When fluorite-type strontium dichloride (Fm-3m) is calculated with DFT-PBEsol, the κl,avg (300 K) is 2.842 W/mK and the average lattice thermal conductivity of the isotopically pure crystal at room temperature is 2.865 W/mK. In experiments on it, the thermal conductivity is 2.3 W/(m K) (300 K).

When Cu2MgO4 (I41/amd) is calculated with PET-OMat-S (machine-learned potential), the κl,avg (300 K) is 19.82 W/mK, the κL perpendicular to c at room temperature is 28.02 W/mK, the lattice thermal conductivity parallel to c (300 K) is 3.398 W/mK and the average lattice thermal conductivity of the isotopically pure crystal at room temperature is 20.14 W/mK.

We ran PET-MAD-S 1.6 (machine-learned potential) on Ba4HfSnO8 (Cmmm) and found that its κl,avg (300 K) is 4.886 W/mK and its average lattice thermal conductivity of the isotopically pure crystal at room temperature is 4.904 W/mK.

When tetragonal silver monoxide is calculated with PET-OMAD-S (machine-learned potential), the κl,avg (300 K) is 2.664 W/mK, the κL perpendicular to c at room temperature is 2.498 W/mK, the lattice thermal conductivity parallel to c (300 K) is 2.997 W/mK and the average lattice thermal conductivity of the isotopically pure crystal at room temperature is 2.678 W/mK.

When silver aluminum diselenide (P-4m2) ((001) plane strained biaxially by +0.75%) is calculated with PET-OMAD-S (machine-learned potential), the κl,avg (300 K) is 1.954 W/mK, the κL perpendicular to c at room temperature is 2.271 W/mK, the lattice thermal conductivity parallel to c (300 K) is 1.322 W/mK and the average lattice thermal conductivity of the isotopically pure crystal at room temperature is 1.966 W/mK.

We ran PET-OMat-S (machine-learned potential) on zinc-blende GaN (F-43m) (at 8 GPa) and found that its κl,avg (300 K) is 254.9 W/mK and its average lattice thermal conductivity of the isotopically pure crystal at room temperature is 356.1 W/mK. Experiment gives GaN (hexagonal, P63mc) at ambient pressure a thermal conductivity of 210 W/(m K).

We ran PET-OMAD-S (machine-learned potential) on Ge3Si (P3m1) and found that its κl,avg (300 K) is 26.45 W/mK, its κL perpendicular to c at room temperature is 29.49 W/mK, its lattice thermal conductivity parallel to c (300 K) is 20.36 W/mK and its average lattice thermal conductivity of the isotopically pure crystal at room temperature is 28.77 W/mK.

When zinc tin diphosphide (P-4m2) ((001) plane strained biaxially by +0.8%) is calculated with PET-MAD-S 1.6 (machine-learned potential), the κl,avg (300 K) is 41.62 W/mK, the κL perpendicular to c at room temperature is 43.72 W/mK, the lattice thermal conductivity parallel to c (300 K) is 37.42 W/mK and the average lattice thermal conductivity of the isotopically pure crystal at room temperature is 49.67 W/mK. Experimentally, unstrained ZnSnP2 (I-42d) has a thermal conductivity of 4.2 W/(m K) (polycrystal, 300 K, flash thermal diffusivity).

We ran PET-OMAD-S+D3(BJ) (machine-learned potential) on Cu2GaAlTe4 (I-4) (remark: doubtful) and found that its κl,avg (300 K) is 9.229 W/mK, its κL perpendicular to c at room temperature is 9.487 W/mK, its lattice thermal conductivity parallel to c (300 K) is 8.712 W/mK and its average lattice thermal conductivity of the isotopically pure crystal at room temperature is 9.413 W/mK.

When moissanite-6H (carborundum) (pressurized to 7.5 GPa) is calculated with PET-OMat-S (machine-learned potential), the κl,avg (300 K) is 403.8 W/mK, the κL perpendicular to c at room temperature is 450.2 W/mK, the lattice thermal conductivity parallel to c (300 K) is 310.8 W/mK and the average lattice thermal conductivity of the isotopically pure crystal at room temperature is 458.3 W/mK. Measurements on SiC (6H, P63mc) find a thermal conductivity of 4.9 W/(cm K) (single crystal, in the basal plane, 300 K, n-type, N impurity 1e17 per cm3, longitudinal heat flow). Measurements on SiC (6H, P63mc) at ambient pressure find a thermal conductivity of 5 W/(cm K) (300 K) and a thermal conductivity of 273 W/(m K) (single crystal, along c, 300 K, semi-insulating).

We ran PET-MAD-S 1.6 (machine-learned potential) on Ga2SeTe2 (Imm2) (pressurized to 2 GPa) and found that its κl,avg (300 K) is 6.003 W/mK and its average lattice thermal conductivity of the isotopically pure crystal at room temperature is 6.168 W/mK.

We ran DFT-PBEsol on GaAl4P4Sb (R3m) (remark: doubtful: two programs disagree under PBEsol) and found that its κl,avg (300 K) is 22.15 W/mK, its κL perpendicular to c at room temperature is 28.52 W/mK, its lattice thermal conductivity parallel to c (300 K) is 9.418 W/mK and its average lattice thermal conductivity of the isotopically pure crystal at room temperature is 22.43 W/mK.

When zinc-blende cadmium(II) sulfide (F-43m) (uniaxial [001] strain of +1%) is calculated with PET-OMAD-S (machine-learned potential), the κl,avg (300 K) is 16.92 W/mK, the κL perpendicular to c at room temperature is 16.65 W/mK, the lattice thermal conductivity parallel to c (300 K) is 17.45 W/mK and the average lattice thermal conductivity of the isotopically pure crystal at room temperature is 17.85 W/mK. When CdS (phase not stated) is measured, the thermal conductivity is 20 W/(m K) (along c, 300 K, impurities at least 1e16 cm-3). When unstrained CdS (P63mc) is measured, the thermal conductivity is 16 W/(m K) (300 K). When unstrained CdS (greenockite, P63mc) is measured, the thermal conductivity is 14 W/(m K) (in the basal plane).

We ran PET-OMat-S (machine-learned potential) on wurtzite CdSe (P63mc) (-1% biaxial strain in the (0001) plane) and found that its κl,avg (300 K) is 8.250 W/mK, its κL perpendicular to c at room temperature is 7.547 W/mK, its lattice thermal conductivity parallel to c (300 K) is 9.657 W/mK and its average lattice thermal conductivity of the isotopically pure crystal at room temperature is 8.441 W/mK. In the lab, CdSe (hexagonal, P63mc) shows a thermal conductivity of 6.9 W/(m K) (single crystal, along c, undoped). In the lab, unstrained CdSe (P63mc) shows a thermal conductivity of 7.498 W/(m K) (295 K, photopyroelectric diffusivity and effusivity). In the lab, unstrained CdSe (hexagonal, point group 6mm, P63mc) shows a thermal conductivity of 6.2 W/(m K) (single crystal, in the basal plane, 293 K).

We ran DFT-r2SCAN on CdHg4S5 (Imm2) (remark: doubtful) and found that its κl,avg (300 K) is 0.673 W/mK and its average lattice thermal conductivity of the isotopically pure crystal at room temperature is 0.675 W/mK.

When Cs2PdCl4 (P4/mmm) is calculated with PET-MAD-S 1.6+D3(BJ) (machine-learned potential), the κl,avg (300 K) is 0.783 W/mK, the κL perpendicular to c at room temperature is 0.703 W/mK, the lattice thermal conductivity parallel to c (300 K) is 0.941 W/mK and the average lattice thermal conductivity of the isotopically pure crystal at room temperature is 0.784 W/mK.

We ran PET-OMat-S (machine-learned potential) on GaAl2As3 (P63mc) and found that its κl,avg (300 K) is 32.31 W/mK, its κL perpendicular to c at room temperature is 35.63 W/mK, its lattice thermal conductivity parallel to c (300 K) is 25.67 W/mK and its average lattice thermal conductivity of the isotopically pure crystal at room temperature is 32.65 W/mK.

We ran PET-MAD-S 1.6 (machine-learned potential) on SrCaO2 (P4/nmm) (4 + 4 superlattice) and found that its κl,avg (300 K) is 6.674 W/mK, its κL perpendicular to c at room temperature is 7.070 W/mK, its lattice thermal conductivity parallel to c (300 K) is 5.882 W/mK and its average lattice thermal conductivity of the isotopically pure crystal at room temperature is 6.702 W/mK.

When Mg2ZnO3 (P-3m1) is calculated with PET-OMat-S+D3(BJ) (machine-learned potential), the κl,avg (300 K) is 11.37 W/mK, the κL perpendicular to c at room temperature is 12.66 W/mK, the lattice thermal conductivity parallel to c (300 K) is 8.794 W/mK and the average lattice thermal conductivity of the isotopically pure crystal at room temperature is 11.76 W/mK.

When germanium oxide (Fddd) is calculated with DFT-r2SCAN, the κl,avg (300 K) is 36.84 W/mK and the average lattice thermal conductivity of the isotopically pure crystal at room temperature is 38.12 W/mK. In experiments on GeO2 (P42/mnm), the thermal conductivity is 52.9 W/(m K) (film, 1100 nm, along c, 300 K, time-domain thermoreflectance).

We ran DFT-r2SCAN on BaMgS2O8 (R-3) (remark: doubtful: two programs disagree under PBEsol) and found that its κl,avg (300 K) is 2.696 W/mK, its lattice thermal conductivity parallel to c (300 K) is 1.834 W/mK and its average lattice thermal conductivity of the isotopically pure crystal at room temperature is 2.708 W/mK.

We ran DFT-PBEsol on zinc-blende ZnS (F-43m) and found that its κl,avg (300 K) is 41.39 W/mK and its average lattice thermal conductivity of the isotopically pure crystal at room temperature is 48.17 W/mK. Experimentally, it has a thermal conductivity of 0.27 W/(cm K) (cubic, 300 K).

We ran PET-OMAD-S (machine-learned potential) on Ga2PSb (R3m) and found that its κl,avg (300 K) is 18.20 W/mK, its κL perpendicular to c at room temperature is 18.63 W/mK, its lattice thermal conductivity parallel to c (300 K) is 17.32 W/mK and its average lattice thermal conductivity of the isotopically pure crystal at room temperature is 18.59 W/mK.

When B6O (R-3m) is calculated with PET-MAD-S 1.6 (machine-learned potential), the κl,avg (300 K) is 140.5 W/mK, the κL perpendicular to c at room temperature is 153.2 W/mK, the lattice thermal conductivity parallel to c (300 K) is 115.0 W/mK and the average lattice thermal conductivity of the isotopically pure crystal at room temperature is 159.6 W/mK.

We ran r2SCAN+D3(BJ) on HfSeS (P2/m) (remark: doubtful: two programs disagree under rVV10) and found that its κl,avg (300 K) is 8.799 W/mK and its average lattice thermal conductivity of the isotopically pure crystal at room temperature is 8.870 W/mK.

We ran DFT-r2SCAN on Ga8Sb7P (F-43m) and found that its κl,avg (300 K) is 21.24 W/mK and its average lattice thermal conductivity of the isotopically pure crystal at room temperature is 21.69 W/mK.

When AlGaN2 (P-4m2) (superlattice with 2/2 periodicity) is calculated with PET-OMat-S (machine-learned potential), the κl,avg (300 K) is 98.33 W/mK, the κL perpendicular to c at room temperature is 112.5 W/mK, the lattice thermal conductivity parallel to c (300 K) is 70.03 W/mK and the average lattice thermal conductivity of the isotopically pure crystal at room temperature is 105.9 W/mK.

We ran DFT-PBEsol on Ga3BN4 (P63mc) and found that its κl,avg (300 K) is 79.18 W/mK, its κL perpendicular to c at room temperature is 74.50 W/mK, its lattice thermal conductivity parallel to c (300 K) is 88.56 W/mK and its average lattice thermal conductivity of the isotopically pure crystal at room temperature is 85.81 W/mK.

When MgZnO2 (P4/nmm) (superlattice with 4/4 periodicity) is calculated with PET-OMat-S (machine-learned potential), the κl,avg (300 K) is 6.727 W/mK, the κL perpendicular to c at room temperature is 6.682 W/mK, the lattice thermal conductivity parallel to c (300 K) is 6.817 W/mK and the average lattice thermal conductivity of the isotopically pure crystal at room temperature is 6.819 W/mK.

When HfO2 (Pca21) is calculated with PET-OMAD-S (machine-learned potential), the κl,avg (300 K) is 10.21 W/mK and the average lattice thermal conductivity of the isotopically pure crystal at room temperature is 10.24 W/mK. In experiments on HfO2 (monoclinic, P21/c), the thermal conductivity is 1.14 W/(m K).

We ran DFT-r2SCAN on HgTe (F-43m) (-0.5% uniaxial strain along [110]) (remark: doubtful: the differences between the cells may be largely numerical noise or rounding) and found that its κl,avg (300 K) is 1.282 W/mK and its average lattice thermal conductivity of the isotopically pure crystal at room temperature is 1.285 W/mK. In experiments on unstrained HgTe (F-43m), the thermal conductivity is 2.1 W/(m K) (293 K).

When CaMg2Sb2 (P-3m1) ((0001) plane strained biaxially by +2%) is calculated with PET-OMat-S (machine-learned potential), the κl,avg (300 K) is 3.534 W/mK, the κL perpendicular to c at room temperature is 3.640 W/mK, the lattice thermal conductivity parallel to c (300 K) is 3.322 W/mK and the average lattice thermal conductivity of the isotopically pure crystal at room temperature is 3.566 W/mK. Experiment gives unstrained CaMg2Sb2 (P-3m1) a thermal conductivity of 4.55 W/(m K) (polycrystal, 295 K, laser flash).